Simulation summary

orthorhombic C4FeZn3 (Immm) by GGA-PBEsol -> theoretical bandgap 0.00 eV
cubic perovskite BaO3Ti by GGA-PBE -> total energy with respect to the R3m structure 14.68 meV per atom
CdSnSe2 (P-6m2) by DFT-LDA -> mean density of states in a window of roughly ±0.2 eV centred on E_F 0.217 states/eV per atom
orthorhombic CuMg2O3 (Immm) by MACE-MPA-0 (machine-learned potential) -> E_f -1.86 eV atom⁻¹
sphalerite (SZn), ε_[111] = -1%, uniaxial by Stillinger-Weber (force field) -> lowest optical phonon frequency at Γ (imaginary shown as negative) 472.1 cm^-1
CdCl6Si, nanosheet by GGA-PBE -> conduction band minimum below the vacuum level 3.86 eV
monoclinic CrCsP2Se7 (C2), pressure: 1 GPa by HSEsol -> largest local magnetic moment (spin contribution) 3.083 μB
In2GaAlS6 (P-6m2) by MACE-MPA-0 (machine-learned potential) -> C44 36.53 GPa, ν (Hill average) 0.334, polycrystalline longitudinal elastic wave velocity v_l 5.500 km/s, transverse sound velocity v_t of the polycrystalline aggregate 2.745 km/s, Θ_D (elastic) 331.2 K
tetragonal KLuTe2 (I4/mcm) by SevenNet-0 (machine-learned potential) -> bulk modulus K 14 GPa
orthorhombic CaI3Rb (Pnma) by B3LYP -> theoretical bandgap 4.94 eV
monoclinic Al2BGa3N6 (Cm) by GGA-PBEsol -> volume per atom 10.1 Å³ per atom
rhombohedral CdInO4Sc (R3m), pressure: 6 GPa by PET-MAD-S 1.6 (machine-learned potential) -> volume per atom 13.2 Å³ per atom
KO4I (I41/a) by GGA-PBE -> total (electronic + ionic) dielectric constant 6.4 [observed: static permittivity = 5.09 (scheelite structure, polycrystal, 298 K)]
trigonal SeTeZn2 (P3m1), sheared by +1.5% between the [11-20] and [1-100] axes by PET-OMAD-S (machine-learned potential) -> strain-induced change in total energy 0.451 meV per atom, shear stress 0.374 GPa
Heusler Co2MnSi (Fm-3m), sheared by +4.5% between the [110] and [001] axes by PET-OMat-S (machine-learned potential) -> strain-induced change in total energy 10.25 meV per atom, shear stress 6.520 GPa
SrCaTi2O6 (I-42m), +4.5% shear strain between [100] and [001] by GGA-PBEsol (remark: without LO-TO splitting) -> highest Γ-point phonon frequency 816 cm^-1
PtNiGeSi (Pmn21), +1.5% shear strain between [100] and [010] by DFT-LDA -> electronic density of states at the Fermi level N(E_F) 0.312 states/eV per atom
orthorhombic Pt3Se8Ta2 (Pbam), under biaxial strain of -1% in the (001) plane by GGA-PBE -> theoretical bandgap 0.69 eV
tetragonal Ba2LiO4Sc (P4/mmm), under biaxial strain of +0.5% in the (001) plane by GGA-PBEsol -> electron effective mass 0.51 mₑ
Sc2Ge2Se5 (P-3m1) by LDA (VWN) -> harmonic average of the effective mass of holes over crystal directions 0.816 mₑ
BrGe2P, nanosheet, uniaxial ε = +1.2% along the shortest lattice translation by GGA-PBE -> lattice constant a 3.826 Å, b-axis lattice constant 4.593 Å, average nearest-neighbor distance 2.505 Å, separation of the outermost nuclei along the surface normal 8.624 Å, shortest P–neighbor distance in the first coordination shell 2.422 Å, maximum first-shell bond length around phosphorus 2.490 Å
MgSiN2 (R3m) by GGA-PBEsol -> lowest optical phonon frequency at Γ (imaginary shown as negative) 198.1 cm^-1, average electronic part of the relative permittivity 4.828, mean long-wavelength refractive index 2.197
orthorhombic GeO4Te (Cmmm) by GGA-PBE -> lowest optical phonon frequency at Γ (imaginary shown as negative) 88.85 cm^-1
MnP-type NiSi, under biaxial strain of -0.8% in the (010) plane by PET-MAD-S 1.6 (machine-learned potential) -> volume per atom 11.9 Å³ per atom [observed: unstrained NiSi (Pnma): volume = 12.10 Å³/atom (diffraction)]